SCAN gives monoclinic BaGa8Sr (C2/m) (-1% uniaxial strain parallel to [100]) a theoretical band gap of 0.00 eV.

LDA gives trigonal Ga4S2SeTe (P3m1) a theoretical band gap of 0.33 eV.

PBE predicts that rhombohedral Al2N5Sc2Y (R3m) has a theoretical band gap of 0.23 eV.

LDA predicts that In4PAs2Sb (Pmm2) (-2.4% biaxial strain in the (001) plane) has a theoretical band gap of 0.00 eV.

HSE06@PBE gives monoclinic Mg5S6Zn (C2/m) a theoretical band gap of 2.87 eV.

PBEsol predicts that rhombohedral BCMo2 (R-3m) has a theoretical band gap of 0.00 eV. When MoC0.5B0.5 (alloy, orthorhombic, Cmcm) is measured, the band gap is 0 eV (a metal, no gap).

PW91 predicts that pyrite-type RuTe2 (remark: doubtful: so small a gap may close between the k-points) has a theoretical band gap of 0.06 eV. When RuTe2 (Pa-3) is measured, the band gap is 0.39 eV (single crystal, optical absorption).

HSE06@PBE predicts that orthorhombic Ge3HfO8 (Cmmm) ((001) plane strained biaxially by -2.4%) has a theoretical band gap of 4.03 eV.